DFT results

Compound, Space group, Case, Method, Result, experiment
Ga3AlN4, P-43m, -, DFT (PBEsol), lattice constant a 4.466 Å; density 5.446 g/cm³; mean distance to the nearest neighbour 1.915 Å; shortest distance from Ga to its first shell of neighbours 1.947 Å; longest distance from Ga to its first shell of neighbours 1.947 Å, -
In7P5As2, "R3m, #160", +2.4% uniaxial strain parallel to [0001], MACE-MPA-0 (machine-learned potential), "energy relative to the unstrained cell 4.427 meV/atom; uniaxial stress, positive in tension 2.143 GPa", -
ordered Sn0.5Si0.5C, "P63mc, #186", -, DFT (PBE), lattice constant a 3.342 Å; lattice constant c 11.04 Å; density 5.311 g/cm³; mean distance to the nearest neighbour 1.966 Å; shortest distance from Si to its first shell of neighbours 1.868 Å; longest distance from Si to its first shell of neighbours 2.014 Å, -
tetragonal SZO, "I4/mcm, #140", -2.4% (001) biaxial strain, CHGNet 0.3.0+D3(BJ) (machine-learned potential), volume 13.6 Å³ per atom, unstrained SrZrO3 (Pnma): volume = 13.79 Å³/atom (diffraction)